First-principles data

Calculations on Au1 Cu3 O2 (R-3m) with DFT-PBEsol yield a cell volume per atom of 13.6 Å³/atom.
With GFN1-xTB (tight binding), we obtain for C1 Si7 (R3) a cell volume per atom of 17.3 Å³/atom.
Calculations on GeSiCSn (R3m) with DFT-PBE yield a cell volume per atom of 19.5 Å³/atom.
Calculations on C1 Cr3 Cu1 (Pm-3m) with DFT-PBEsol yield a cell volume per atom of 10.7 Å³/atom.
With PBE+D3(BJ), we obtain for Hf1 O6 Sr2 Zr1 (P4/mmm) a cell volume per atom of 14.2 Å³/atom.
With DFT-PBEsol, we obtain for Ba2HfZrS6 (P21/c) a cell volume per atom of 24.0 Å³/atom.
Calculations on Al4 Cu1 Mo1 (I4/mmm) with DFT-PBEsol yield a cell volume per atom of 17.3 Å³/atom.
Calculations on RbAgF3 (I4/mcm) with DFT-r2SCAN yield a cell volume per atom of 16.5 Å³/atom. When it is measured, the volume is 16.94 Å³/atom (diffraction).